| compound | symmetry | case | method | atomic volume [Å³/atom] | lab value |
|---|---|---|---|---|---|
| Mg2 O7 V2 | P-1, no. 2 | -2% biaxial strain in the (010) plane | PBEsol | 11.8 | unstrained Mg2 O7 V2 (P-1): volume = 12.13 Å³/atom (diffraction) |